MnW5 (Cmmm, No. 65), treated as non-magnetic by PBEsol -> volume 15 Å³ per atom
NbW2S6 (Cm, No. 8) by rVV10 -> volume 19 Å³ per atom
Rb2KCrI6 (P-3m1, No. 164) by SevenNet-l3i5 (machine-learned potential) -> volume 51 Å³ per atom
GeBi2Te4 (R-3m, No. 166), R-3m atomic arrangement with 40% mixed pairs by GFN1-xTB (tight binding) -> volume 28 Å³ per atom; vs experiment: GeBi2Te4 (R-3m): volume 29.61 Å³/atom (diffraction)
NbSn2S2Se4 (P3m1) by rev-vdW-DF2 -> volume 23 Å³ per atom
rutile SnO2 (P42/mnm) by SevenNet-0 (machine-learned potential) -> volume 13 Å³ per atom; vs experiment: volume 11.91 Å³/atom (diffraction)
Nb7Ge (I4/mmm, No. 139) by PET-OMat-S (machine-learned potential) -> volume 18 Å³ per atom
InSnSb (Cm) by PET-MAD-S 1.6 (machine-learned potential) -> volume 28 Å³ per atom
BaSbO3 (C2/m) by PBEsol+D3(BJ) -> volume 15 Å³ per atom
chromium arsenide (I4_1md, No. 109) by MS1 -> volume 17 Å³ per atom; vs experiment: CrAs (Pnma): volume 15.57 Å³/atom (diffraction)
Nb2Mn3Mo (R-3m, No. 166) by PBEsol -> volume 14 Å³ per atom
vacancy-ordered double perovskite Cs2TeBr6 (Fm-3m), +0.75% uniaxial strain along [001] by r²SCAN -> volume 38 Å³ per atom; vs experiment: unstrained Cs2TeBr6 (Fm-3m): volume 35.71 Å³/atom (diffraction)
Hg2Mg4S3Se3 (P3m1, No. 156) by PBEsol -> volume 25 Å³ per atom
Zr3Ir4Ge4 (Immm) by PET-OMat-S (machine-learned potential) -> volume 17 Å³ per atom
Ni7PdIn4 (P-6m2) by PBEsol -> volume 14 Å³ per atom
Ga2Sb2Se3Te3 (P2/m, No. 10) by LDA -> volume 26 Å³ per atom
AgBC4As4 (P-43m, No. 215) by PBEsol -> volume 30 Å³ per atom
niobium carbide (P-6m2, No. 187) by OFR2 -> volume 12 Å³ per atom; vs experiment: NbC (Fm-3m): volume 11.16 Å³/atom (diffraction)
Si5Ge3C2 (Cm, No. 8), external pressure of 3 GPa by GFN1-xTB (tight binding) -> volume 17 Å³ per atom
rock-salt gallium phosphide (Fm-3m, No. 225) by r²SCAN -> volume 17 Å³ per atom; vs experiment: GaP (F-43m): volume 20.24 Å³/atom (diffraction)
Ni3In2Bi (P6/mmm, No. 191), under biaxial strain of +0.75% in the (0001) plane by r²SCAN -> volume 18 Å³ per atom
Nb8Re (I4/mmm, No. 139), external pressure of 16 GPa by PBEsol -> volume 16 Å³ per atom
YPd5Al4 (P4/mmm, No. 123), -0.75% [100] uniaxial strain by r²SCAN -> volume 15 Å³ per atom
CdIn2SiO6 (R3, No. 146) by PBEsol -> volume 11 Å³ per atom